vdW-DF3-opt2 predicts that WAuNi2 (I-4m2) has a near-Fermi-level density of states (DOS, window half-width ≈ 0.2 eV) of 0.814 states/eV per atom and a mean Fermi velocity ⟨vF⟩ of 2.593 10⁵ m/s.
PBEsol+U predicts that cubic Sr2LaFeO6 (Fm-3m, #225) (remark: not the ground state) has a cell volume per atom of 13.9 Å3/atom.
PBEsol gives tetragonal Zr2VC2N (I4/mmm, #139) a net spin moment of 0.03 μB per atom.
r2SCAN predicts that SrCa4CdSe6 (C2/m) has a ρ_calc of 4.368 g cm⁻³, a mean nearest-neighbour distance of 2.917 Å, a lattice constant a of 7.270 Å, a b of 12.70 Å, a lattice parameter c of 7.266 Å and a conventional unit-cell parameter β of 109.0 degrees.
PBEsol predicts that hexagonal ZrC (P6/mmm, #191) has a cell volume per atom of 13.3 Å3/atom. As measured, ZrC (Fm-3m) has a volume of 12.98 Å³/atom (298 K, diffraction).
HISS gives tetragonal Au2Cu2InSn (I4mm, #107) a near-Fermi-level density of states (DOS, window half-width ≈ 0.2 eV) of 0.226 states/eV per atom.
PBEsol gives orthorhombic ordered In0.6Al0.4P0.8Sb0.2 (Imm2, #44) a formation energy from the elements of -0.26 eV/atom.
PBEsol gives monoclinic Sr4P3N (Cm, #8) a formation energy from the elements of -0.79 eV/atom.
SevenNet-l3i5+D3(BJ) (machine-learned potential) predicts that HfZr2SiC4 (P3m1) (+0.75% biaxial strain in the (11-20) plane) has a cell volume per atom of 14.9 Å3/atom.
MACE-MPA-0 (machine-learned potential) predicts that trigonal Cu2Al3 (P-3m1, #164) has a cell volume per atom of 14.8 Å3/atom.
PBEsol gives TiCuAl (P4/nmm) a bulk modulus B of 130 GPa.
r²SCAN+D4 gives Au2AlBSe4 (I-4) (remark: without LO-TO splitting) an ω_max(Γ) of 531 cm-1.
r2SCAN gives YRuRh2C (P4/mmm) a cell volume per atom of 14.2 Å3/atom.
HSE06+D3 predicts that trigonal InSiS3 (P-31m, #162) (+0.5% equibiaxial strain in (0001)) has a computed direct gap Eg,dir of 2.973 eV, a ΔE vs. the undeformed cell of 0.496 meV per atom and a half-trace of the in-plane stress tensor (compression negative) of 0.800 GPa.
PBEsol predicts that Mg3TaIr4 (P4/mmm) (remark: without LO-TO splitting) has an ω_max(Γ) of 364 cm-1.
r²SCAN+D3(BJ) gives triclinic Tl4H4TeSe3 (P1, #1) a computed electronic band gap of 0.70 eV.